First-principles data

formula  space group  theory  cell length a [angstrom]  unit cell dimension b [angstrom]  unit-cell parameter c [angstrom]  density [g/cm^3]  average nearest-neighbor distance [angstrom]  experimental value
C4H5NO4S  P-1  rVV10  6.324  7.315  7.550  1.820  1.217  a = 6.331, b = 7.472, c = 7.715 Å (150 K, X-ray diffraction, on the paper's own axes)